Calculations on CoOsF6 (space group R-3) with DFT-PBEsol yield a maximum site-projected spin moment of 2.566 μB.
Calculations on a sheet of VPt4S3Se7 (space group Cm) (2 layers) with DFT-r2SCAN yield a maximum site-projected spin moment of 1.377 μB.
With DFT-r2SCAN, we obtain for MnBi2GeS6 (space group R3) (remark: not the ground state; doubtful: the moment doesn't fit the electron count, so bands are partly filled on this k-mesh) a maximum site-projected spin moment of 3.440 μB.
Measurements on LiNiPO4 (olivine, Pnma) find an ordered moment of 2.2 μB (for Ni). With DFT-PBEsol, we obtain for LiNiPO4 (space group Cmcm) a maximum site-projected spin moment of 1.613 μB.
Calculations on Nb16FeCo15Si16 (space group I-43m) with r2SCAN+rVV10 yield a maximum site-projected spin moment of 0.969 μB.
Calculations on CsKMoOF5 (space group Imm2) with DFT-HSE06 yield a maximum site-projected spin moment of 0.909 μB.
Calculations on the CsCo3O6(100) surface (space group C2/m) (9.4 Å thick film) with DFT-r2SCAN yield a maximum site-projected spin moment of 0.647 μB.
Calculations on SrCaLaFe3O9 (space group P3m1) with DFT-HSE06 yield a maximum site-projected spin moment of 3.871 μB.
With DFT-HSE06, we obtain for C substituting for O (3-fold site) in orthorhombic CaZrO3 (space group Pnma) (1 in 24) (remark: doubtful: two programs disagree under PBEsol) a maximum site-projected spin moment of 1.172 μB.
Calculations on the La2CoAlO6(11-20) surface (space group R-3) (5.4 Å thick film) with DFT-HSE06 yield a maximum site-projected spin moment of 3.054 μB.
With DFT-PBEsol, we obtain for the (001) surface of GdLuO3 (space group Pnma) (11.2 Å film) a maximum site-projected spin moment of 6.859 μB.
With mBEEF, we obtain for copper metasilicate (space group Pmma) (remark: not the ground state) a maximum site-projected spin moment of 0.717 μB.
With DFT-HSE06, we obtain for the trivanadium tetrasulfide(010) surface (space group C2/m) (4.8 Å thick film) (remark: not the ground state; doubtful) a maximum site-projected spin moment of 2.259 μB.
Calculations on the K2NiO2(110) surface (space group I4/mmm) (8.3 Å thick film) with DFT-r2SCAN yield a maximum site-projected spin moment of 1.331 μB.
With DFT-HSE06, we obtain for the WV2O6(001) surface (space group P4_2/mnm) (17.2 Å thick film) a maximum site-projected spin moment of 1.574 μB.
Experimentally, CuWO4 (P-1) has an ordered moment of 0.67 μB (for Cu). Calculations on copper tungstate (space group P2_1/c) with r2SCAN+D3(BJ) (remark: not the ground state) yield a maximum site-projected spin moment of 0.691 μB.